Simulation summary

Task: estimate the PET-OMat-S (machine-learned potential) result for monoclinic SrCa5O6 [C2/m].
Answer: isotropic shear modulus μ (Hill approximation) 68.61 GPa, Young's modulus (Voigt–Reuss–Hill average) 166.8 GPa, ν (Hill average) 0.216, longitudinal wave velocity of the polycrystalline aggregate 7.251 km s⁻¹, speed of sound (shear waves, polycrystal) 4.365 km s⁻¹ and Debye temperature Θ_D from the average sound velocity 585.9 K

Task: estimate the Stillinger-Weber (force field) result for monoclinic CdHgSTe [Pm].
Answer: isotropic shear modulus μ (Hill approximation) 20.91 GPa, Young's modulus (Voigt–Reuss–Hill average) 55.04 GPa, maximum zone-centre phonon frequency ω_max of the modelled cell 350.5 1/cm, ν (Hill average) 0.316, longitudinal wave velocity of the polycrystalline aggregate 3.398 km s⁻¹ and speed of sound (shear waves, polycrystal) 1.761 km s⁻¹

Task: estimate the GGA-PBEsol result for trigonal Al2NP [P3m1].
Answer: isotropic shear modulus μ (Hill approximation) 53.81 GPa, Young's modulus (Voigt–Reuss–Hill average) 140.0 GPa, c11 188.3 GPa, c12 70.15 GPa, c13 78.26 GPa and c33 228.6 GPa

Task: estimate the PET-OMAD-S (machine-learned potential) result for monoclinic InGa4PAs4 [Cm].
Answer: isotropic shear modulus μ (Hill approximation) 34.55 GPa, Young's modulus (Voigt–Reuss–Hill average) 87.70 GPa, maximum zone-centre phonon frequency ω_max of the modelled cell 340.1 1/cm, ν (Hill average) 0.269, Vickers hardness (empirical model) 5.217 GPa and longitudinal wave velocity of the polycrystalline aggregate 4.592 km s⁻¹

Q: What does r²SCAN give for orthorhombic GaP [Cmc21]?
A: The isotropic shear modulus μ (Hill approximation) is 58.23 GPa, the Young's modulus (Voigt–Reuss–Hill average) is 143.2 GPa, the maximum zone-centre phonon frequency ω_max of the modelled cell is 375.6 1/cm, the ν (Hill average) is 0.229, the longitudinal wave velocity of the polycrystalline aggregate is 6.332 km s⁻¹ and the speed of sound (shear waves, polycrystal) is 3.753 km s⁻¹.
In the lab, GaP (F-43m) shows a shear modulus of 55.3 GPa (isotropic average of measured elastic constants), a Young's modulus of 140 GPa, a longitudinal speed of sound of 6.32 km/s (298 K) and a transverse speed of sound of 3.75 km/s. In the lab, GaP (zincblende, F-43m) shows a Poisson's ratio of 0.307.

Q: What does SevenNet-l3i5 (machine-learned potential) give for orthorhombic InSbO3 [Pna21]?
A: The isotropic shear modulus μ (Hill approximation) is 18.59 GPa, the Young's modulus (Voigt–Reuss–Hill average) is 44.86 GPa, the maximum zone-centre phonon frequency ω_max of the modelled cell is 663.5 1/cm, the ν (Hill average) is 0.207, the longitudinal wave velocity of the polycrystalline aggregate is 3.155 km s⁻¹ and the speed of sound (shear waves, polycrystal) is 1.918 km s⁻¹.

Q: What does BEEF-vdW give for monoclinic GaBrI2 [Cm]?
A: The isotropic shear modulus μ (Hill approximation) is 2.80 GPa, the Young's modulus (Voigt–Reuss–Hill average) is 7.40 GPa and the ν (Hill average) is 0.319.

Q: What does MACE-MPA-0 (machine-learned potential) give for Fe2CoPd2Ni [P4mm]?
A: The isotropic shear modulus μ (Hill approximation) is 78.71 GPa, the Young's modulus (Voigt–Reuss–Hill average) is 205.2 GPa, the c11 is 286.5 GPa, the c12 is 72.75 GPa, the c13 is 150.1 GPa and the c33 is 258.8 GPa.